Calculated properties

r²SCAN-L run on V6MoRh (Cmmm, #65) finished: N(E) within ~0.2 eV of E_F = 0.917 states/eV per atom
PBEsol+SOC run on HfV4W (F-43m), on the lattice of TiV4W finished: N(E) within ~0.2 eV of E_F = 1.268 states/eV per atom
MACE-MPA-0 (machine-learned potential) run on ZrNiGe2 (P4/nmm) finished: compression modulus = 117 GPa
PBEsol+SOC run on TiTaNbRu3 (P4mm, #99) (remark: doubtful: it includes the strain energy of another functional's geometry) finished: enthalpy of formation = -0.40 eV atom⁻¹
MS-PBEl run on ZrHf2W (P4/mmm, #123), using the ZrTi2W cell parameters finished: N(E) within ~0.2 eV of E_F = 1.272 states/eV per atom, mean Fermi speed = 4.463 10⁵ m/s
MACE-MPA-0 (machine-learned potential) run on Ru2AlSi2 (P-3m1) (remark: without LO-TO splitting) finished: highest optical phonon frequency at Γ = 344 cm⁻¹
r²SCAN+rVV10 run on KLiO (I4/mmm) finished: calculated direct band gap = 1.873 eV
r²SCAN+D3(BJ) run on BaCaBiTaO6 (R3, #146) (remark: doubtful) finished: hole conductivity effective mass (directional harmonic mean) = 0.962 mₑ
r2SCAN run on dolomite-type BaB2SnO6, (0001)-plane biaxial strain: -1% finished: unit-cell edge length a = 4.989 Å, c-axis lattice parameter = 17.89 Å, crystallographic density D_x = 4.826 g/cm3, average distance from each atom to its closest neighbor = 1.574 Å, shortest center-to-vertex distance in the Sn coordination polyhedron = 2.048 Å, longest Sn bond length in the first coordination shell = 2.048 Å
r2SCAN run on TiTa2NbC4 (Pmm2) finished: electron-phonon coupling constant λ = 0.727, electron mean free path λ (300 K) = 4.368 nm
SevenNet-l3i5+D3(BJ) (machine-learned potential) run on YCd2AsO6 (R3, #146) finished: enthalpy of formation = -1.81 eV atom⁻¹
MACE-MPA-0 (machine-learned potential) run on NbTiGe (I4/mmm, #139) finished: mean atomic volume = 16.4 Å3/atom
PBEsol run on Cs2Sr2PBi (P4mm), +3% biaxial strain in the (100) plane finished: calculated band gap = 0.75 eV
WC run on ZrPdSn (P6_3/mmc, #194) (remark: doubtful: it includes the strain energy of another functional's geometry) finished: structural energy difference relative to the F-43m form = 103.3 meV/atom
r2SCAN run on VPd3 (Pm-3m), +1.5% uniaxial strain along [111] (remark: not the ground state) finished: mean atomic volume = 14.7 Å3/atom [lab value: unstrained VPd3 (I4/mmm): volume 14.34 Å³/atom (diffraction)]
SevenNet-l3i5 (machine-learned potential) run on In3Ga3AlP7 (R3m, #160) finished: enthalpy of formation = -0.34 eV atom⁻¹
r2SCAN run on TiNi2P2 (I4/mmm, #139), using the ScNi2P2 cell parameters finished: average distance from each atom to its closest neighbor = 2.338 Å, mean Ti-site bond distance (CN = 16) = 2.915 Å
r2SCAN run on WV2S2Se4 (Cm, #8), using the WMo2S2Se4 cell parameters finished: total magnetic moment per atom = 0.20 μB per atom
SevenNet-0 (machine-learned potential) run on antiperovskite Mn3PtN (Pm-3m) (remark: not the ground state) finished: mean atomic volume = 12.3 Å3/atom [lab value: volume 12.53 Å³/atom (diffraction)]
HSE06 run on CuInTe2 (copper indium telluride) (Pmn2_1, #31) finished: calculated band gap = 0.30 eV [lab value: CuInTe2 (I-42d): band gap 1.0 eV]
PET-OMat-S (machine-learned potential) run on HgZnSSe (Cm, #8) finished: compression modulus = 52 GPa
PBEsol run on LaPt4Pd (P-6m2, #187) finished: lowest zone-center optical phonon frequency (negative if imaginary) = 40.67 cm⁻¹, ρ_ph(300 K) in the ab plane = 30.49 μΩ·cm, 300 K lattice-scattering resistivity along c = 16.72 μΩ·cm, electron-phonon coupling constant λ = 0.404, electron mean free path λ (300 K) = 5.085 nm
rVV10+SOC run on TiVTaS6 (P3m1, #156) finished: calculated band gap = 0.00 eV
PBEsol run on LuNbO4 (lutetium niobate) (F-43m, #216) finished: lowest zone-center optical phonon frequency (negative if imaginary) = 53.29 cm⁻¹, average high-frequency dielectric constant = 2.379, mean long-wavelength refractive index = 1.542, birefringence Δn (n_e − n_o) = 0.000
r²SCAN+D3(BJ) run on Al2NP (R3m, #160) finished: mean atomic volume = 14.8 Å3/atom
MACE-MPA-0 (machine-learned potential) run on Mg4Cd2TeSe5 (P1, #1), under uniaxial strain of +2% in the [001] direction finished: mean atomic volume = 29.4 Å3/atom
r2SCAN run on GaAl4P2N3 (C2, #5) finished: mean atomic volume = 13.8 Å3/atom
HSE06 run on SnPb2O4 (P1, #1), (001)-plane biaxial strain: +1.5% finished: calculated band gap = 2.78 eV
HSE06 run on MgLiAgTiSe4 (I-4, #82) finished: hole conductivity effective mass (directional harmonic mean) = 1.152 mₑ, excess enthalpy over a mechanical mixture of I-4 MgAg2TiSe4 and I-4 MgLi2TiSe4 = -3.411 meV/atom
HSE06 run on ordered LaP0.5Sb0.5 (P4/mmm, #123) finished: enthalpy of formation = -1.57 eV atom⁻¹
SCAN run on CsNaS (R-3m, #166) (remark: doubtful) finished: hole conductivity effective mass (directional harmonic mean) = 4.253 mₑ
r2SCAN run on BaB2GeO6 (R-3), -0.75% uniaxial strain along [0001] (remark: without LO-TO splitting) finished: highest optical phonon frequency at Γ = 1240 cm⁻¹